## monoclinic Nb4VCrC2N4 [Cm], -1.5% biaxial strain in the (100) plane
PET-OMAD-S (machine-learned potential) results
cell volume per atom: 10 A^3/atom

## tetragonal HfTiNbGe [P4mm]
HSE06 results
lowest Γ-point phonon frequency excluding acoustic modes (imaginary reported as negative): 132.7 cm-1

## tetragonal TaW3 [P4/mmm]
MACE-MPA-0 (machine-learned potential) results
cell volume per atom: 17 A^3/atom

## cubic ScHfMo4 [F-43m]
PET-OMat-S (machine-learned potential) results
cell volume per atom: 18 A^3/atom

## A15 Nb3Si, +0.5% uniaxial strain along [110]
r²SCAN results
crystal density: 7.675 g/cm^3
mean nearest-neighbor separation: 2.624 Å
shortest Si nearest-neighbour distance: 2.849 Å
distance from silicon to the furthest atom in its first coordination sphere: 2.859 Å
average transverse strain: -0.161 %
experiment: unstrained Nb3Si (hexagonal): density 7.8 g/cm³

## orthorhombic VOBr [Pmmn]
r²SCAN+D3(BJ)-ATM results
largest on-site spin moment: 1.647 Bohr magnetons

## tetragonal CaSn2As [P4/mmm], on the lattice of CaSn2Sb
HSE06 results
remark: without LO-TO splitting
ω_max(Γ): 163 cm-1

## trigonal CrTiSi2C4 [P3m1]
PBEsol+DMFT results
largest persistent d-electron local moment in the paramagnet: 1.376 Bohr magnetons
maximum equal-time d-shell moment: 2.229 Bohr magnetons

## monoclinic SrYO4 [Cm]
MACE-MPA-0 (machine-learned potential) results
bulk modulus B: 80 GPa

## rhombohedral ordered Mg0.75Zn0.25S0.75Te0.25 [R3m]
HSE06 results
calculated bandgap: 2.8 eV

## monoclinic K2HfCl2I4 [C2/m], -2.4% uniaxial strain along [001]
r²SCAN results
lattice constant a: 12.98 Å
cell parameter along the b axis: 8.213 Å
unit-cell parameter c: 7.935 Å
crystal density: 4.126 g/cm^3
mean nearest-neighbor separation: 2.792 Å
shortest Cl nearest-neighbour distance: 2.429 Å

## BeMgCd2Te4 [P-42m], +1.6% biaxial strain in the (001) plane
PBEsol results
lowest Γ-point phonon frequency excluding acoustic modes (imaginary reported as negative): 37.51 cm-1
average ε∞: 7.727
direction-averaged n(0): 2.780

## orthorhombic IrRh [Pmmn]
AM05 results
remark: doubtful
⟨vF⟩: 4.823 10⁵ m/s

## tetragonal RbK2H2F [I4/mmm], +1.5% biaxial strain in the (001) plane
PBEsol results
remark: without LO-TO splitting
ω_max(Γ): 749 cm-1

## tetragonal SrCu2Se2 [I4/mmm]
optPBE-vdW results
formation energy: -0.9 eV per atom

## trigonal In7Sb2 [P-31m]
MS-PBEl results
remark: doubtful
mean density of states in a window of roughly ±0.2 eV centred on EF: 0.448 states/eV per atom

## Al2Tl2OSe3 [P3m1]
r²SCAN results
cell volume per atom: 21 A^3/atom

## orthorhombic LaAuInGa2 [Imm2]
HSE06 results
mean density of states in a window of roughly ±0.2 eV centred on EF: 0.223 states/eV per atom

## tetragonal Al4SnSb2Te [I-42m]
r²SCAN results
cell volume per atom: 30 A^3/atom

## monoclinic In4NSbPAs [Cm], +1.5% uniaxial strain along [010]
HSE06 results
cell volume per atom: 25 A^3/atom

## Li2InAlS4 [I-4]
PBEsol results
cell volume per atom: 21 A^3/atom

## vacancy-ordered double perovskite Cs2PtCl6, at 4 GPa
PET-OMat-S (machine-learned potential) results
cell volume per atom: 26 A^3/atom
experiment: Cs2PtCl6 (Fm-3m) at ambient pressure: volume 29.41 Å³/atom (diffraction)

## orthorhombic ordered Hg0.6Zn0.4Se [Imm2]
Stillinger-Weber (force field) results
cell volume per atom: 26 A^3/atom

## orthorhombic Hf2CoN [Cmcm]
rVV10 results
mean density of states in a window of roughly ±0.2 eV centred on EF: 0.713 states/eV per atom

## RbVN2 [Fd-3m]
PET-OMAD-S (machine-learned potential) results
bulk modulus B: 110 GPa

## LiIrGa2 [Fm-3m]
HSE06 results
calculated bandgap: 0.0 eV
experiment: band gap 0 eV (a metal, no gap)

## tetragonal MgSe [P42/mnm]
HSE06 results
cell volume per atom: 27 A^3/atom

## rhombohedral B2NP [R3m], +3% biaxial strain in the (10-10) plane
QSGW results
calculated bandgap: 1.0 eV

## orthorhombic BaPtAu4 [Cmmm]
r²SCAN results
mean interatomic distance between gold and its 6 nearest neighbouring atoms: 2.820 Å

## rhombohedral HgSc4Sb4S [R3m]
PBEsol results
calculated bandgap: 0.5 eV

## hexagonal CsCaP [P-62m]
HSE06 results
calculated bandgap: 0.2 eV

## tetragonal Cu2GaBO4 [I-4]
HSE06 results
formation energy: -1.5 eV per atom